DFT results

We ran MACE-MPA-0 (machine-learned potential) on ordered Si$_{0.5}$Ge$_{0.5}$ (Pmna, #53) (+1.5% [100]/[010] shear strain) and found that its frequency of the lowest Γ-point optical mode (negative values denote imaginary frequencies) is 87.24 1/cm.

When CoPt2Cu (R3m) is calculated with PET-OMat-S (machine-learned potential), the frequency of the lowest Γ-point optical mode (negative values denote imaginary frequencies) is 52.28 1/cm.

Measurements on Rb2PtF6 (P-3m1) find a refractive index of 1.512 (powder, at 589 nm, along c, grain immersion in white light). When rubidium hexafluoroplatinate(IV) (P$\bar{3}$m1, #164) is calculated with GGA-PBE, the frequency of the lowest Γ-point optical mode (negative values denote imaginary frequencies) is 49.88 1/cm, the direction-averaged optical dielectric constant is 2.328, the polarization-averaged long-wavelength refractive index is 1.526 and the n$_e$ − n$_o$ is -0.039.

We ran rigid-ion Morse (force field) on ordered Ge$_{0.25}$Si$_{0.75}$O$_2$ (Immm, #71) (+6.75% [010]/[100] shear strain) and found that its frequency of the lowest Γ-point optical mode (negative values denote imaginary frequencies) is 159.6 1/cm.

We ran SevenNet-0 (machine-learned potential) on RuPtNi$_2$Al$_4$ (R$\bar{3}$m, #166) and found that its frequency of the lowest Γ-point optical mode (negative values denote imaginary frequencies) is 72.03 1/cm.

When ordered Cd$_{0.5}$Zn$_{0.5}$Te (R3m, #160) ((0001) biaxial strain, ε$_∥$ = -2.25%, ε$_⊥$ = 0) is calculated with MACE-MPA-0 (machine-learned potential), the frequency of the lowest Γ-point optical mode (negative values denote imaginary frequencies) is 29.30 1/cm.

We ran LDA on ordered HgSe$_{0.5}$Te$_{0.5}$ (P$\bar{4}$m2, #115) ([001] axis strained uniaxially by -1.5%) and found that its frequency of the lowest Γ-point optical mode (negative values denote imaginary frequencies) is 16.05 1/cm.

We ran PBE+D3(BJ) on CaMgCl4 (C2/m) (+1% uniaxial strain along [010]) and found that its frequency of the lowest Γ-point optical mode (negative values denote imaginary frequencies) is 80.60 1/cm.